Crystal & Symmetry & System & Theory & Remark & Result & measured \\
\hline
L12 PtPd$_3$ & - & - & HSE06 & - & N(E) within ~0.2 eV of E$_F$ 1.304 states/eV per atom; mean carrier speed at the Fermi energy 3.258 10⁵ m/s & - \\
NaInS2 & R3m & - & PET-MAD-S 1.6 (machine-learned potential) & - & bulk modulus B 51 GPa & - \\
L21 Co$_2$MnSb & - & at a pressure of 1.5 GPa & SCAN+rVV10 & - & volume per atom 13.1 A^3/atom & - \\
Y$_2$IrNi$_3$ & R$\bar{3}$m, rhombohedral & - & r2SCAN & - & unit-cell edge length a 5.044 Å; unit-cell edge length c 12.87 Å; ρ$_{calc}$ 9.591 g cm⁻³; mean nearest-neighbour distance 2.682 Å & - \\
Ba$_2$WO$_4$ & I4/mmm, tetragonal & - & SevenNet-l3i5 (machine-learned potential) & doubtful: it relaxed to a cell whose proportions differ from the given one's by over 8% & lowest zone-center optical phonon frequency (negative if imaginary) 73.13 cm-1 & - \\
Ga$_3$P$_2$As & I$\bar{4}$m2, tetragonal & ε$_{biax}$ = -2% in the (001) plane & PET-OMat-S (machine-learned potential) & without LO-TO splitting & highest Γ-point phonon frequency 364 cm-1 & - \\
Rh$_5$Mg & Cmmm, orthorhombic & - & PBEsol & - & volume per atom 13.9 A^3/atom & - \\
Sn$_3$S$_2$SeTe$_3$ & R3, rhombohedral & - & optB86b-vdW & - & N(E) within ~0.2 eV of E$_F$ 0.445 states/eV per atom & - \\
ordered GeS$_{0.2}$Se$_{0.6}$Te$_{0.2}$ & R3m, rhombohedral & - & PET-OMAD-S (machine-learned potential) & - & shear modulus (VRH average) 25.34 GPa; aggregate Young's modulus Y (VRH) 63.64 GPa; C$_{11}$ 98.71 GPa; C$_{12}$ 28.49 GPa; C$_{13}$ 31.69 GPa; C$_{33}$ 42.66 GPa & - \\
Sc$_2$PdAg & Fm$\bar{3}$m, cubic & - & PBEsol & - & bulk modulus B 108 GPa & - \\
TiNi$_2$ & Cmcm, orthorhombic & uniaxial strain ε = +1% along [010] & SevenNet-0 (machine-learned potential) & - & lowest zone-center optical phonon frequency (negative if imaginary) 122.6 cm-1 & - \\
BeNa$_2$SnS$_4$ & I$\bar{4}$, tetragonal & - & PBEsol & - & m$_e$* 0.35 m_e & - \\
InB$_3$P$_2$Sb$_2$ & P3m1, trigonal & - & RPA@r2SCAN & - & formation energy 0.18 eV/atom & - \\
ordered Mg$_{0.25}$Zn$_{0.75}$S & Pm, monoclinic & - & HSE06 & - & volume per atom 20.7 A^3/atom & - \\
LiTaIrAl & F$\bar{4}$3m, cubic & ε$_{biax}$ = +4.5% in the (001) plane & r2SCAN & - & E(ε) − E(0) 48.34 meV per atom; mean in-plane stress σ$_∥$ (positive = tensile) 11.58 GPa & - \\
C15 NbCr2 & Fd-3m & - & r2SCAN & - & volume per atom 13.8 A^3/atom & volume 14.13 Å³/atom (diffraction) \\
Nb$_3$ZrTi$_2$N$_6$ & P4/mmm, tetragonal & - & PBEsol & - & N(E) within ~0.4 eV of E$_F$ 0.450 states/eV per atom & - \\
HfCo2In & Immm & - & r2SCAN & - & volume per atom 15.0 A^3/atom & - \\
YCuOTe & P4/nmm, tetragonal & - & SevenNet-0 (machine-learned potential) & - & volume per atom 19.0 A^3/atom & - \\
PtCu$_3$ & Pm$\bar{3}$m, cubic & ε$_{biax}$ = +2.4% in the (001) plane & r2SCAN & - & computed bandgap energy 0.00 eV & unstrained PtCu3 (ordered L1_2, Pm-3m): band gap 0 eV (metallic, no gap) \\
ordered Sn$_{0.75}$Ge$_{0.25}$S$_{0.5}$Se$_{1.5}$ & P3m1, trigonal & uniaxial strain ε = +2.4% along [1$\bar{1}$00] & SevenNet-0+D3(BJ) (machine-learned potential) & - & lowest zone-center optical phonon frequency (negative if imaginary) 11.37 cm-1 & - \\
Sr4SnTe5 & I4/mmm & -1.5% uniaxial strain along [001] & SG4 & - & E(ε) − E(0) 2.458 meV per atom; σ$_{uniaxial}$ (tensile > 0) -1.504 GPa & - \\
AgCdInSe$_3$ & Cm, monoclinic & - & LDA & - & volume per atom 27.0 A^3/atom & - \\
BaBSe$_3$ & P1, triclinic & - & PBEsol & - & m$_e$* 0.94 m_e & - \\
ordered Cs$_{0.8}$K$_{0.2}$F & I4, tetragonal & - & PBEsol & - & lowest zone-center optical phonon frequency (negative if imaginary) 39.29 cm-1; one-third of the trace of the high-frequency dielectric tensor 2.368; zero-frequency electronic refractive index (directional average) 1.539; signed birefringence (n$_ε$ − n$_ω$) 0.001 & - \\
Ti$_2$RuAl$_3$ & P3m1, trigonal & - & r2SCAN & - & ρ$_{calc}$ 4.848 g cm⁻³; mean nearest-neighbour distance 2.678 Å; unit-cell edge length a 2.893 Å; unit-cell edge length c 13.12 Å; average nearest-neighbor distance at the 12-coordinate Ru site 2.722 Å & - \\
B1 zirconium(III) nitride & - & uniaxial strain ε = +2.4% along [001] & r2SCAN-L & - & volume per atom 12.3 A^3/atom & unstrained ZrN (Fm-3m): volume 11.99 Å³/atom (diffraction) \\
SiS2-type beryllium diiodide & - & - & vdW-DF3-opt1 & - & computed bandgap energy 3.83 eV & - \\
Ba$_2$Ga$_2$O$_5$ & C2/m, monoclinic & - & SevenNet-l3i5 (machine-learned potential) & without LO-TO splitting & highest Γ-point phonon frequency 606 cm-1 & - \\
AgCuCdSnSe$_2$S$_2$ & P1, triclinic & - & r2SCAN+rVV10 & - & volume per atom 24.0 A^3/atom & - \\
KRb₂Sc₃Te₆ (potassium rubidium scandium telluride) & Cm & - & PBEsol & doubtful & one-third of the trace of the high-frequency dielectric tensor 8.425; zero-frequency electronic refractive index (directional average) 2.902 & - \\
MgZn$_2$O$_3$ & I$\bar{4}$m2, tetragonal & at a pressure of 10 GPa & r2SCAN & - & unit-cell edge length a 3.182 Å; unit-cell edge length c 13.19 Å; ρ$_{calc}$ 5.051 g cm⁻³; mean nearest-neighbour distance 1.929 Å; shortest Zn–neighbor distance in the first coordination shell 1.940 Å; largest Zn–ligand distance in the first coordination shell 1.942 Å & - \\